Calculated properties

HSE06 run on CsKBr2 (R-3m), at 3 GPa finished: theoretical electronic band gap = 5.9 eV
r2SCAN run on wurtzite ZnS (P63mc), +0.75% uniaxial strain along [1-100] finished: theoretical electronic band gap = 2.8 eV; vs measured: unstrained ZnS (2H, P63mc): band gap = 3.91 eV (2 K, gap at Gamma)
r²SCANh run on Sr2GeSe4 (Ama2), (001)-plane biaxial strain: -2.25%, cell clamped out of plane finished: theoretical electronic band gap = 2.6 eV; vs measured: unstrained Sr2GeSe4 (Ama2): band gap = 2.0 eV (optical)
SOGGA run on Rb2CaMgSb2 (P-4m2) finished: theoretical electronic band gap = 1.2 eV
r2SCAN run on Zn5Se4Te (I-4m2), (100)-plane biaxial strain: +2%, cell clamped out of plane finished: theoretical electronic band gap = 1.3 eV
HSE06 run on Rh3AuAl4 (P4/mmm) finished: theoretical electronic band gap = 0.0 eV
HLE16 run on RbCl2 (I4/mmm), on the lattice of CsCl2 finished: theoretical electronic band gap = 2.6 eV
HSE12s run on PdAl (P213), +0.75% shear strain between [110] and [001] finished: theoretical electronic band gap = 0.0 eV
r2SCAN run on Ca2AsN3 (Cmc21) finished: theoretical electronic band gap = 3.1 eV
optB88-vdW run on BaPdGe3 (I4mm), uniaxially strained by -3% along [110], zero transverse strain finished: theoretical electronic band gap = 0.0 eV
r2SCAN run on TiNb2Mo3 (Cmm2) finished: theoretical electronic band gap = 0.0 eV
DD-RSH-CAM run on hexagonal LiO (P63/mmc), +1.6% biaxial strain in the (0001) plane finished: theoretical electronic band gap = 7.0 eV; vs measured: unstrained LiO (P63/mmc): optical gap = 3.0 eV (powder, 295 K, UV/Vis diffuse reflectance)